DFT results

According to HSE06 hybrid DFT, ordered In0.25Ga0.75P0.75As0.25 (R3m) has a lattice constant a of 3.970 Å, a lattice constant c of 39.21 Å, a density of 4.579 g/cm³, a mean distance to the nearest neighbour of 2.411 Å, a shortest distance from Ga to its first shell of neighbours of 2.371 Å and a longest distance from Ga to its first shell of neighbours of 2.442 Å.
At the r2SCAN meta-GGA level, MoO3 (P63) shows a lattice constant a of 4.936 Å, a lattice constant c of 4.629 Å, a density of 4.894 g/cm³, a mean distance to the nearest neighbour of 1.758 Å, a shortest distance from Mo to its first shell of neighbours of 1.758 Å and a longest distance from Mo to its first shell of neighbours of 1.758 Å. In the lab, MoO3 (Pnma) shows a density of 4.696 g/cm³ (299 K).
At the r2SCAN+rVV10 level, 3R graphite (C) (pressure: 1 GPa) shows a lattice constant a of 2.455 Å, a lattice constant c of 9.749 Å, a density of 2.351 g/cm³, a mean distance to the nearest neighbour of 1.418 Å, a shortest distance from C to its first shell of neighbours of 1.418 Å and a longest distance from C to its first shell of neighbours of 1.418 Å. As measured, C (phase not stated) at ambient pressure has a density of 3.51 g/cm³. As measured, C (β graphite, R-3m) at ambient pressure has a = 2.461, c = 10.064 Å.
According to r2SCAN+rVV10, GeBi4Te7 (P-3m1) (-1% (0001) biaxial strain) has a lattice constant a of 4.315 Å, a lattice constant c of 24.68 Å, a density of 7.518 g/cm³, a mean distance to the nearest neighbour of 3.048 Å, a shortest distance from Te to its first shell of neighbours of 2.990 Å and a longest distance from Te to its first shell of neighbours of 3.257 Å. Experiment gives unstrained GeBi4Te7 (P-3m1) a = 4.36, c = 23.92 Å (powder XRD). Experiment gives unstrained GeBi4Te7 (hexagonal, P-3m1) a density of 7.61 g/cm³.
According to r2SCAN meta-GGA, Mo2PtNi (Pmmm) has a lattice constant a of 2.671 Å, a lattice constant b of 3.990 Å, a lattice constant c of 5.312 Å, a density of 13.07 g/cm³ and a mean distance to the nearest neighbour of 2.575 Å.
At the r2SCAN meta-GGA level, B4N2AsP (Pm) (pressure: 4.5 GPa) shows a lattice constant a of 4.784 Å, a lattice constant b of 2.909 Å, a lattice constant c of 5.119 Å, a density of 4.130 g/cm³, a mean distance to the nearest neighbour of 1.684 Å and a shortest distance from As to its first shell of neighbours of 1.934 Å.
At the r2SCAN meta-GGA level, LaPtSn (P-6m2) (-2.4% (11-20) biaxial strain) shows a lattice constant a of 4.645 Å, a lattice constant c of 3.847 Å, a density of 10.20 g/cm³, a mean distance to the nearest neighbour of 2.861 Å, a shortest distance from Pt to its first shell of neighbours of 2.712 Å and a longest distance from Pt to its first shell of neighbours of 2.721 Å.
At the r2SCAN meta-GGA level, Nb3Pd2 (I4/mmm) shows a lattice constant a of 2.794 Å, a lattice constant c of 21.16 Å, a density of 9.882 g/cm³ and a mean distance to the nearest neighbour of 2.794 Å. As measured, Nb0.6Pd0.4 (alloy, α-Mn type, I-43m) has a density of 10.2 g/cm³.
According to r2SCAN+rVV10, 2H-WSe2 (P63/mmc) has a lattice constant a of 3.300 Å, a lattice constant c of 13.15 Å, a density of 9.154 g/cm³ and a mean distance to the nearest neighbour of 2.530 Å. In the lab, WSe2 (P63/mmc) shows a = 3.286 Å (2H) and a density of 9.4 g/cm³ (2H).
At the r2SCAN meta-GGA level, TiS2 (I4/m) shows a lattice constant a of 12.57 Å, a lattice constant c of 3.425 Å, a density of 2.749 g/cm³ and a mean distance to the nearest neighbour of 2.369 Å. Measurements on TiS2 (C6, P-3m1) find a density of 3.27 g/cm³.
According to r2SCAN meta-GGA, ZrAuZn4 (P6/mmm) (+1.6% (11-20) biaxial strain) has a lattice constant a of 4.333 Å, a lattice constant c of 6.097 Å, a density of 9.339 g/cm³, a mean distance to the nearest neighbour of 2.616 Å, a shortest distance from Zr to its first shell of neighbours of 2.917 Å and a longest distance from Zr to its first shell of neighbours of 3.048 Å.
According to r2SCAN+D3(BJ), ordered GaTe0.25Se0.5S0.25 (Pm) has a lattice constant a of 6.542 Å, a lattice constant b of 3.799 Å, a lattice constant c of 8.510 Å, a density of 4.847 g/cm³, a mean distance to the nearest neighbour of 2.428 Å and a β of the conventional cell of 104.9 °.
At the r2SCAN meta-GGA level, NiAs-type PtSn (P63/mmc) shows a lattice constant a of 4.136 Å, a lattice constant c of 5.477 Å, a density of 12.84 g/cm³, a mean distance to the nearest neighbour of 2.746 Å, a shortest distance from Sn to its first shell of neighbours of 2.753 Å and a longest distance from Sn to its first shell of neighbours of 2.753 Å. In the lab, PtSn (P63/mmc) shows a = 4.11, c = 5.44 Å (NiAs type (B8)) and a density of 13.18 g/cm³ (niggliite, nickeline group).
According to r2SCAN meta-GGA, KGaSi (P-6m2) has a lattice constant a of 4.147 Å, a lattice constant c of 5.444 Å, a density of 2.804 g/cm³ and a mean distance to the nearest neighbour of 2.805 Å.
At the DFT (PBEsol) level, FeCo2Sb (I4/mmm) (-0.5% biaxial strain in the (001) plane) shows a lattice constant a of 3.873 Å, a lattice constant c of 6.718 Å, a density of 9.739 g/cm³, a mean distance to the nearest neighbour of 2.563 Å, a shortest distance from Fe to its first shell of neighbours of 2.563 Å and a longest distance from Fe to its first shell of neighbours of 2.738 Å.
At the r2SCAN meta-GGA level, InGa5PSb5 (Pmm2) shows a lattice constant a of 4.301 Å, a lattice constant b of 4.303 Å, a lattice constant c of 18.32 Å, a density of 5.403 g/cm³ and a mean distance to the nearest neighbour of 2.615 Å.
According to r2SCAN meta-GGA, CdN6 (C2) has a lattice constant a of 13.95 Å, a lattice constant b of 5.420 Å, a lattice constant c of 5.435 Å, a density of 3.255 g/cm³, a mean distance to the nearest neighbour of 1.315 Å and a β of the conventional cell of 102.6 °. When CdN6 (phase not stated) is measured, the density is 3.24 g/cm³ (orthorhombic).
According to DFT (PBEsol), Ca3Mg3La4 (P2/m) has a lattice constant a of 5.766 Å, a lattice constant b of 3.761 Å, a lattice constant c of 14.90 Å and a β of the conventional cell of 96.73 °.
At the r2SCAN meta-GGA level, CdSnGePAs (P1) shows a lattice constant a of 3.904 Å, a lattice constant b of 5.086 Å, a lattice constant c of 6.590 Å, a density of 5.635 g/cm³, a mean distance to the nearest neighbour of 2.507 Å and a mean distance from Sn to its 4 nearest neighbours of 2.677 Å.
At the r2SCAN meta-GGA level, Ta4NbW (C2/m) (-1.6% biaxial strain in the (010) plane) shows a lattice constant a of 10.22 Å, a lattice constant b of 3.319 Å, a lattice constant c of 6.472 Å, a density of 15.95 g/cm³, a mean distance to the nearest neighbour of 2.791 Å and a shortest distance from Nb to its first shell of neighbours of 2.815 Å.
At the HSE06 hybrid DFT level, Fr2MoOI5 (I4mm) (-4.5% uniaxial strain along [110]) (remark: not the ground state) shows a lattice constant a of 8.225 Å, a lattice constant c of 11.98 Å, a density of 4.895 g/cm³, a mean distance to the nearest neighbour of 2.851 Å, a shortest distance from Fr to its first shell of neighbours of 4.108 Å and a longest distance from Fr to its first shell of neighbours of 4.252 Å.
According to r2SCAN meta-GGA, 2H-YCuO2 (pressure: 2.5 GPa) has a lattice constant a of 3.502 Å, a lattice constant c of 11.33 Å, a density of 5.089 g/cm³, a mean distance to the nearest neighbour of 1.923 Å, a shortest distance from O to its first shell of neighbours of 1.808 Å and a longest distance from O to its first shell of neighbours of 1.808 Å. In the lab, YCuO2 (P63/mmc) at ambient pressure shows a = 3.522, c = 11.42 Å (powder).
According to r2SCAN meta-GGA, BaGeO3 (P212121) has a lattice constant a of 4.625 Å, a lattice constant b of 5.735 Å, a lattice constant c of 12.88 Å, a density of 5.018 g/cm³, a mean distance to the nearest neighbour of 1.923 Å and a mean distance from Ge to its 4 nearest neighbours of 1.764 Å. When BaGeO3 (hexagonal) is measured, the density is 4.73 g/cm³.
According to r2SCAN meta-GGA, La6AsP3Se2 (C2) (+0.8% (100) biaxial strain) has a lattice constant a of 7.423 Å, a lattice constant b of 13.08 Å, a lattice constant c of 7.520 Å, a density of 5.606 g/cm³, a mean distance to the nearest neighbour of 3.011 Å and a shortest distance from La to its first shell of neighbours of 2.990 Å.
At the r2SCAN meta-GGA level, α-CuInSe2 shows a lattice constant a of 5.804 Å, a lattice constant c of 11.67 Å, a density of 5.681 g/cm³, a mean distance to the nearest neighbour of 2.472 Å and a mean distance from In to its 4 nearest neighbours of 2.621 Å. Experiment gives it a = 5.785, c = 11.57 Å (chalcopyrite, 298 K) and a density of 5.65 g/cm³ (chalcopyrite).
According to r2SCAN meta-GGA, ordered Hf0.5Zr0.5O2 (Cmmm) has a lattice constant a of 6.842 Å, a lattice constant b of 6.858 Å, a lattice constant c of 3.233 Å, a density of 7.306 g/cm³, a mean distance to the nearest neighbour of 2.085 Å and a shortest distance from Hf to its first shell of neighbours of 2.077 Å.
According to r2SCAN meta-GGA, GaAl2P2Sb (I-4m2) (pressure: 2 GPa) has a lattice constant a of 3.991 Å, a lattice constant c of 17.01 Å, a density of 3.768 g/cm³, a mean distance to the nearest neighbour of 2.416 Å, a shortest distance from Ga to its first shell of neighbours of 2.388 Å and a longest distance from Ga to its first shell of neighbours of 2.388 Å.
According to r2SCAN meta-GGA, Rh5Ni (P4/mmm) has a lattice constant a of 2.679 Å, a lattice constant c of 11.04 Å, a density of 12.02 g/cm³, a mean distance to the nearest neighbour of 2.617 Å, a shortest distance from Ni to its first shell of neighbours of 2.554 Å and a longest distance from Ni to its first shell of neighbours of 2.679 Å.
At the HSE06 hybrid DFT level, SrZnCl4 (I41/a) shows a lattice constant a of 6.539 Å, a lattice constant c of 14.51 Å, a density of 3.156 g/cm³, a mean distance to the nearest neighbour of 2.413 Å and a mean distance from Sr to its 8 nearest neighbours of 3.037 Å.
At the HSE06 hybrid DFT level, Li2CdSnS3Se (Cm) shows a lattice constant a of 8.133 Å, a lattice constant b of 8.064 Å, a lattice constant c of 7.019 Å, a density of 3.707 g/cm³, a mean distance to the nearest neighbour of 2.444 Å and a β of the conventional cell of 125.2 °.
At the rVV10 level, MgB2F8 (C2/m) shows a lattice constant a of 8.847 Å, a lattice constant b of 5.150 Å, a lattice constant c of 5.596 Å, a density of 2.578 g/cm³, a mean distance to the nearest neighbour of 1.460 Å and a β of the conventional cell of 90.11 °.
At the HSE06+D3 level, Se5S3 (P1) (pressure: 6 GPa) shows a lattice constant a of 5.053 Å, a lattice constant b of 6.463 Å, a lattice constant c of 6.488 Å, a density of 4.617 g/cm³, a mean distance to the nearest neighbour of 2.151 Å and a shortest distance from S to its first shell of neighbours of 2.116 Å.